An Al-for-In substitution in rock-salt InTe (1 in 16) was studied in hybrid DFT (HSE06), where its energy of substitution equals 0.18 eV.

In₆Al₃GaP₁₀ (space group Pm) was studied in DFT (PBEsol), where its Al–neighbour distance averaged over the 4 closest atoms equals 2.414 Å and its Ga–neighbour distance averaged over the 4 closest atoms equals 2.414 Å.

the MgAuSb(110) surface (space group F4̄3m) (9.1 Å film) was studied in hybrid DFT (HSE06) (remark: doubtful: it includes the strain energy of another functional's geometry), where its surface formation energy equals 0.66 J m⁻².

the Y₈Ag₂Ga(110) surface (space group C2/m) (9.8 Å film) was studied in SCAN+rVV10, where its average DOS within approximately ±0.2 eV of the Fermi level equals 1.246 states/eV per atom.

Within PBEsol+SOC, the NdCoAsO(101) surface (space group P4/nmm) (3.5 Å film) is found to have a calculated band gap of 0.00 eV. As measured, bulk NdCoAsO (P4/nmm) has a band gap of 0 eV (metallic, no gap).

InSb2Se (space group R3m) was studied in rVV10, where its average DOS within approximately ±0.2 eV of the Fermi level equals 0.466 states/eV per atom and its average band velocity magnitude at EF equals 6.015 10⁵ m/s.

Sr₂Pd₃InGe₄ (space group P4̄m2) was studied in hybrid DFT (HSE06), where its average DOS within approximately ±0.4 eV of the Fermi level equals 0.351 states/eV per atom.

GaSeS (space group P1) was studied in DFT (PBEsol), where its formation energy per atom equals -0.45 eV/atom.

Within DFT (PBEsol), HfTa₂N (space group P4/nmm) is found to have a volume of 14.8 Å³ per atom.

K₂NiO₂ (space group I4/mmm) was studied in LDA+U, where its magnetization M equals 0.40 μ_B/atom.

PbGeSn₄S₄TeSe (space group Cm) was studied in DFT (r2SCAN), where its calculated density equals 5.296 g/cm^3, its ⟨dNN⟩ equals 2.650 Å, its a equals 6.224 Å, its b-axis lattice constant equals 18.04 Å, its unit cell dimension c equals 12.22 Å and its β (conventional cell) equals 95.26 °.

Within v2-sregTM, a slab cut parallel to the (001) plane of Sc₄TiSb₅ (about 14 Å thick ({100} on the underlying cubic axes), with Zr for the outermost Sc) is found to have an average DOS within approximately ±0.2 eV of the Fermi level of 0.693 states/eV per atom.

Within EAM (force field), the AgCu₉(100) surface (space group C2/m) (12.1 Å film) is found to have a surface formation energy of 1.50 J m⁻².

Within DFT (PBEsol), Mn₅FeNi₄ (space group P4/m) is found to have a volume of 11.6 Å³ per atom.

the Nb₂Te₃(100) surface (space group C2/m) (12.4 Å film) was studied in optB88-vdW (remark: doubtful: it includes the strain energy of another functional's geometry), where its surface formation energy equals 0.13 J m⁻².

A (100) film of Ca2AlF8 (about 13 Å thick (on the ordered crystal's own axes), with Mg for the outermost Ca) was studied in HISS, where its calculated band gap equals 0.00 eV.

Within r2SCAN+rVV10, Mo substituting for Ta in TiTaCo2Al4 (space group Pmm2) (1 in 4) is found to have an energy of substitution of -0.19 eV.

H₄MnO₂Br₂ (space group C2/m) was studied in MS1 (remark: not the ground state), where its largest atomic spin magnetic moment equals 4.564 μB.

Within DFT (r2SCAN), a neutral N vacancy in Ti₃NbN (space group Pm3̄m) (35-atom cell) is found to have a mean outward NN displacement Δr around the defect of 0.039 Å and a maximum host-atom displacement of 0.068 Å.

Sn₂SbAsSTe₄ (space group C2/m) was studied in hybrid DFT (HSE06) (remark: doubtful: it includes the strain energy of another functional's geometry), where its excess enthalpy over a mechanical mixture of P3̄m1 Sn₂Sb₂STe₄ and P3̄m1 Sn₂As₂STe₄ equals 2.958 meV per atom.

Within hybrid DFT (HSE06), the Pd₈AgZn₂(001) surface (space group Immm) (11.9 Å film) is found to have a calculated band gap of 0.00 eV.

ZrTiS4 (space group P2/m) was studied in SOGGA11, where its calculated band gap equals 0.38 eV.

A Cd-for-Ag substitution in TiAg₂ (space group P6/mmm) (1 in 18) was studied in DFT-LDA, where its average DOS within approximately ±0.4 eV of the Fermi level equals 0.782 states/eV per atom.

A 2D slab of InRhBr₆ (space group C2) (1 layer) was studied in rev-vdW-DF2, where its electron affinity (EA) equals 4.86 eV.

Within DFT-LDA, ZrSeS (space group Imma) (remark: doubtful: it includes the strain energy of another functional's geometry) is found to have an excess enthalpy over a mechanical mixture of Fd3̄m ZrS₂ and Fd3̄m ZrSe₂ of -0.245 meV per atom.

Within r2SCAN+D4, a neutral Zn vacancy in Cd₃ZnSSe₃ (space group Pm) (32-atom cell, from the pure elements) (remark: doubtful: it includes the strain energy of another functional's geometry) is found to have a defect formation enthalpy ΔHf of 3.86 eV.

Cu substituting for Rh (site 4 of 4) in Ru3Rh4Co7 (space group P3m1) (25% Cu) was studied in DFT (PBEsol), where its average DOS within approximately ±0.4 eV of the Fermi level equals 1.118 states/eV per atom, its spin polarization near the Fermi level equals -13.52 %, its net spin magnetic moment per cell equals 10.94 μB and its largest atomic spin magnetic moment equals 1.728 μB.

Within r2SCAN+rVV10, Pt₄Ag (space group I4/m) is found to have a volume of 15.4 Å³ per atom.

Within DFT (r2SCAN), Sb substituting for Se in BaYAgSSe2 (space group Cmcm) (1 in 12) (remark: doubtful) is found to have a net spin magnetic moment per cell of 1 μB and a largest atomic spin magnetic moment of 0.281 μB.

Within DFT (r2SCAN), the HfTaNb(112̄0) surface (space group P3m1) (7.0 Å film) is found to have an average DOS within approximately ±0.2 eV of the Fermi level of 1.341 states/eV per atom.

A neutral Rh vacancy (8-fold site) in Y₃ZrRh₄ (space group P4/mmm) (32-atom cell) was studied in DFT (PBEsol), where its average DOS within approximately ±0.4 eV of the Fermi level equals 0.625 states/eV per atom.

the PdCu₂(001) surface (space group I4/mmm) (8.9 Å film) was studied in DFT (PBEsol), where its calculated band gap equals 0.00 eV.